First-principles data

r²SCAN run on Sr3Mn4Si2As2 (I4/mmm) finished: mean atomic volume = 23 A^3/atom
HSE run on LuAsO3 (P21/m) finished: mean atomic volume = 12 A^3/atom
r2SCAN+rVV10 run on CsSbTe2 (R-3m, No. 166) finished: mean atomic volume = 39 A^3/atom
r2SCAN+rVV10 run on double perovskite BiYBa2O6 finished: mean atomic volume = 16 A^3/atom [experiment: volume = 15.73 Å³/atom (diffraction)]
r²SCAN run on TlLiS (P4/nmm, No. 129) finished: mean atomic volume = 22 A^3/atom
r2SCAN+D4 run on TaTe2Br6 (P-1, No. 2) finished: mean atomic volume = 34 A^3/atom [experiment: volume = 32.77 Å³/atom (diffraction)]
r²SCAN run on Ra3AsAt3 (Pmmm, No. 47) finished: mean atomic volume = 53 A^3/atom
r²SCAN run on Co2Sr3Ba4O10 (Immm, No. 71) finished: mean atomic volume = 17 A^3/atom